DFT results

An isolated sheet of PbBr<sub>2</sub> in R-3m (number of layers: 3) was studied in hybrid DFT (HSE06), where its calculated band gap equals 3.50 eV. Experiment gives bulk PbBr2 (Pnma) a band gap of 4.1 eV (8 K, two-photon excitation spectroscopy).